First-principles data

Calculations on SnOS (P-4m2) (keeping the ZrOS lattice) with r2SCAN+rVV10 yield a calculated band gap of 1.03 eV.

With DFT (PBE), we obtain for Co2Ni2As3P (Pmm2) (pressure: 10 GPa) a calculated band gap of 0.00 eV.

With DFT (PBE), we obtain for TaNbP2 (Pmm2) a calculated band gap of 0.00 eV.

Calculations on CdMgSSe (Pmm2) with DFT (PBE) yield a calculated band gap of 1.57 eV.

Calculations on rhombohedral BaTiO3 with GW (G₀W₀@PBE) yield a calculated band gap of 3.93 eV. As measured, BaTiO3 (P4mm) has a band gap of 3.25 eV.

With DFT-LDA, we obtain for Sn2OF2 (C2/m) a calculated band gap of 2.27 eV.

Calculations on ZnO (P42/mnm) with HSE06@PBE yield a calculated band gap of 2.55 eV. When ZnO (adamantine, P63mc) is measured, the band gap is 3.3 eV (300 K).

Calculations on ZnSiN2 (P3m1) (+2.4% biaxial strain in the (0001) plane, other dimensions held) with B3LYP yield a calculated band gap of 2.05 eV.

Calculations on Mg2GeSiN4 (Pc) (+3% shear strain between [100] and [010]) with r2SCAN meta-GGA yield a calculated band gap of 4.05 eV.

With PBE0@PBE, we obtain for GeSiO4 (C2221) (on the lattice of SnSiO4) a calculated band gap of 6.77 eV.

With r2SCAN meta-GGA, we obtain for tetragonal PbTiO3 (P4mm) (-2.4% biaxial strain in the (110) plane) a calculated band gap of 2.02 eV.

With GW (G₀W₀@PBE), we obtain for Ga3AlN4 (P3m1) (+3% biaxial strain in the (0001) plane, other dimensions held) a calculated band gap of 3.06 eV. Experiment gives Ga3AlN4 (alloy, P63mc) a band gap of 3.95 eV (film, 106 nm, 300 K, spectroscopic ellipsometry).